Calculated properties

We ran BEEF-vdW on Co2NiIn3 (P4/mmm) and found that its volume per atom is 15.7 Å^3/atom.
When IrIn$_{2}$ (No. 123) is calculated with r2SCAN-L, the volume per atom is 20.8 Å^3/atom.
In experiments on MoTe2 (P63/mmc), the volume is 24.96 Å³/atom (diffraction). When 2H-molybdenum ditelluride (No. 194) is calculated with BEEF-vdW, the volume per atom is 26.9 Å^3/atom.
We ran r2SCAN on ZnCd3Te4 (R3m) and found that its volume per atom is 33.6 Å^3/atom.
We ran r2SCAN-L on CdSnPAs (No. 160) and found that its volume per atom is 27.4 Å^3/atom.
When TaAuAl (No. 107) is calculated with r2SCAN, the volume per atom is 16.5 Å^3/atom.
We ran HSE06 on V$_{2}$SiMoC$_{4}$ (No. 156) and found that its volume per atom is 11.3 Å^3/atom.
As measured, TiCu2Al (Fm-3m) has a volume of 13.66 Å³/atom (diffraction). When L21 TiCu$_{2}$Al is calculated with PBEsol, the volume per atom is 13.2 Å^3/atom.
When SbNTe (No. 14) (+3% isotropic strain within the (001) plane) is calculated with rVV10, the volume per atom is 35.9 Å^3/atom.
When CdGaSbTe (No. 8) is calculated with PBEsol, the volume per atom is 31.2 Å^3/atom.
We ran HISS on LiHf$_{2}$Ti (No. 123) and found that its volume per atom is 20.1 Å^3/atom.
When V$_{2}$Sn (No. 139) (+1% isotropic strain within the (100) plane) is calculated with PBEsol, the volume per atom is 15.5 Å^3/atom.
We ran PBEsol on ZnCdSe$_{2}$ (No. 26) and found that its volume per atom is 25.1 Å^3/atom.
When CsAlSeS (No. 40) (uniaxial strain ∥ [001]: +1%) is calculated with TM, the volume per atom is 35.0 Å^3/atom.
Measurements on AlSb (F-43m) at ambient pressure find a volume of 28.86 Å³/atom (diffraction). We ran PBEsol on AlSb (aluminum antimonide) (No. 216) (at a pressure of 2 GPa) and found that its volume per atom is 28.3 Å^3/atom.
When TaW$_{3}$Mo$_{4}$ (No. 47) is calculated with HISS, the volume per atom is 15.7 Å^3/atom.
We ran r2SCAN+D3(BJ) on Ir2CuTa (Fm-3m) and found that its volume per atom is 14.3 Å^3/atom.
We ran r2SCAN on In2Ga2Sb3As (C2) and found that its volume per atom is 30.2 Å^3/atom.
We ran r2SCAN on Al$_{2}$PSb (No. 160) (at a pressure of 2 GPa) and found that its volume per atom is 24.1 Å^3/atom.
We ran r2SCAN on Ga2In2As2PSb (P2) and found that its volume per atom is 26.4 Å^3/atom.
We ran LDA on BaNi$_{3}$ (No. 166) (uniaxial strain ∥ [0001]: -1%) and found that its volume per atom is 17.8 Å^3/atom.
We ran MACE-MPA-0 (machine-learned potential) on BaNi3O4 (Cmmm) (remark: doubtful: it relaxed to a cell whose proportions differ from the given one's by over 8%) and found that its volume per atom is 15.6 Å^3/atom.
When LaAuZnP$_{2}$ (No. 156) is calculated with r2SCAN+D3(BJ)-ATM, the volume per atom is 20.6 Å^3/atom.
When Be$_{2}$CdZn$_{2}$Te$_{5}$ (No. 160) is calculated with SevenNet-l3i5 (machine-learned potential), the volume per atom is 28.2 Å^3/atom.
Measurements on unstrained AgCNS (Pnnm) find a volume of 20.16 Å³/atom (diffraction). When AgCNS (No. 58) (-1.5% isotropic strain within the (001) plane) is calculated with r2SCAN+D3(BJ)+SOC, the volume per atom is 19.2 Å^3/atom.
When SICl (P1) is calculated with r2SCAN+D3(BJ), the volume per atom is 34.6 Å^3/atom.
We ran HSE06 on Ba$_{2}$Cd$_{6}$BiSb (No. 38) and found that its volume per atom is 30.1 Å^3/atom.
When NaScBi2O6 (R3) (-1.5% biaxial strain in the (0001) plane) is calculated with r2SCAN+D3(BJ), the volume per atom is 13.7 Å^3/atom.
When K2Na2SnO4 (C2/m) is calculated with HSE06, the volume per atom is 15.9 Å^3/atom.
In experiments on LaFeO3 (Pnma), the volume is 12.10 Å³/atom (50 K, diffraction). We ran r2SCAN on rhombohedral lanthanum orthoferrite and found that its volume per atom is 12.2 Å^3/atom.
When Ir$_{4}$S$_{3}$OCl$_{4}$ (No. 156) is calculated with LDA, the volume per atom is 17.7 Å^3/atom.
When Pt$_{2}$CuAl (No. 139) is calculated with HISS, the volume per atom is 13.7 Å^3/atom.